Simulation summary

Formula	Symmetry	System	Functional	Remark	Result	expt.
In2S3	P21/m	-	SOGGA	-	Debye temperature (elastic) 219.4 K	-
PdSr$_3$Ca	I4mm	-	DFT (PBEsol)	-	second-order elastic constant C$_{33}$ 24.80 GPa; second-order elastic constant C$_{44}$ 10.46 GPa; Poisson's ratio from the Hill-averaged bulk and shear moduli 0.236; aggregate compressional wave velocity V$_P$ 3.182 km/s; polycrystalline shear wave velocity 1.871 km/s; Debye temperature (elastic) 178.4 K	-
Ta$_3$ZrC$_4$	C2/m	+0.8% uniaxial strain along [100]	DFT (PBEsol)	-	theoretical electronic band gap 0.00 eV	-
SnO$_2$	I4/m	-	DFT (PBEsol)	-	atomic volume 15.2 Å^3/atom	SnO2 (P42/mnm): volume = 11.92 Å³/atom (diffraction)
VSr$_3$N$_3$	Cmcm	-	PET-OMat-S (machine-learned potential)	-	atomic volume 19.0 Å^3/atom	-
HfLi$_4$S$_4$	I-42m	-	r2SCAN meta-GGA	-	lowest ω$_{opt}$(Γ) (< 0 if imaginary) 119.7 1/cm	-
ScHfN	P-6m2	at 5 GPa	OFR2	-	atomic volume 14.7 Å^3/atom	-
SnCd$_2$Pb$_2$Se$_5$	P-1	at 4 GPa	DFT (PBEsol)	-	theoretical electronic band gap 0.17 eV	-
SmSF	P4/nmm	at 12 GPa	r2SCAN meta-GGA	-	D(E) averaged from about 0.2 eV below to about 0.2 eV above E$_F$ 0.766 states/eV per atom; spin polarisation in the vicinity of the Fermi level 99.75 %; largest single-site spin moment (m$_{max}$) 4.944 μ_B	-
Co$_2$Mg	Fd-3m	-	EAM (force field)	without LO-TO splitting	maximum zone-center phonon frequency (no LO-TO splitting) 312 1/cm	-
Sn$_3$Hf$_2$Te$_{10}$	P-3m1	+2% biaxial strain in the (0001) plane	rev-vdW-DF2	-	D(E) averaged from about 0.4 eV below to about 0.4 eV above E$_F$ 0.462 states/eV per atom; energy relative to the unstrained structure 3.817 meV atom⁻¹; mean in-plane normal stress in the tension-positive convention 1.087 GPa	-
Ag2Sn3GeAs6	P1	-	HSE06 hybrid DFT	-	ΔE$_f$ -0.03 eV per atom	-
SnZr$_4$C$_2$Se	P-6m2	-1.5% biaxial strain in the (0001) plane	r2SCAN meta-GGA	-	theoretical electronic band gap 0.00 eV	-
MgAsF5	Immm	-	DFT (PBEsol)	doubtful	m$_e$* 0.96 m_0	-
antiperovskite CuCo$_3$N	-	-	r2SCAN meta-GGA	-	lattice parameter a 3.724 angstrom; theoretical density 8.178 g/cc; mean nearest-neighbor separation 2.016 angstrom	-
WNbS$_4$	Cm	-	rev-vdW-DF2	-	D(E) averaged from about 0.2 eV below to about 0.2 eV above E$_F$ 0.483 states/eV per atom	-